Simulation summary

Q: What does GGA-PBEsol give for SnPbSe2 in P4/mmm?
A: The volume is 27.4 Å3/atom.

Task: estimate the GGA-PBE result for TiS in P4/nmm (remark: doubtful: it relaxed to a cell whose proportions differ from the given one's by over 8%).
Answer: volume 16.5 Å3/atom
Experimentally, TiS (R-3m) has a volume of 14.86 Å³/atom (diffraction).

Q: What does LDA give for Li2Zn2AsP in P-4m2 (superlattice, 2/2 stacking)?
A: The volume is 15.5 Å3/atom.

Task: estimate the r²SCAN result for hcp Y in P63/mmc (-0.75% biaxial strain in the (11-20) plane).
Answer: volume 33.1 Å3/atom
Experimentally, unstrained Y (P63/mmc) has a volume of 33.18 Å³/atom (diffraction).

Task: estimate the PET-MAD-S 1.6+D3(BJ) (machine-learned potential) result for B3 zinc(II) oxide ((001) biaxial strain, ε = +2.25%).
Answer: volume 11.7 Å3/atom
Experiment gives unstrained ZnO (P63mc) a volume of 11.80 Å³/atom (diffraction).

Q: What does r²SCAN give for B2 YMg?
A: The volume is 27.8 Å3/atom.
Experimentally, it has a volume of 27.20 Å³/atom (diffraction).

Task: estimate the PBE+D3 result for K4ZnP2 in R-3m.
Answer: volume 33.9 Å3/atom
In the lab, it shows a volume of 34.53 Å³/atom (diffraction).

Q: What does PBE+D3(BJ) give for LaIn3 in Pm-3m (+1.5% uniaxial strain along [110])?
A: The volume is 26.6 Å3/atom.

Task: estimate the LDA result for ZrSiO4 in I41/amd.
Answer: volume 10.7 Å3/atom
Experiment gives it a volume of 10.99 Å³/atom (diffraction).

Task: estimate the PET-OMat-S (machine-learned potential) result for CoTiAl3 in P3m1.
Answer: volume 15.9 Å3/atom

Q: What does r²SCAN give for alpha-tungsten carbide (+2.4% [0001] uniaxial strain)?
A: The volume is 10.6 Å3/atom.
Experiment gives unstrained WC (P-6m2) a volume of 10.38 Å³/atom (300 K, diffraction).

Task: estimate the r²SCAN result for TaRuCo2 in P4/mmm.
Answer: volume 12.7 Å3/atom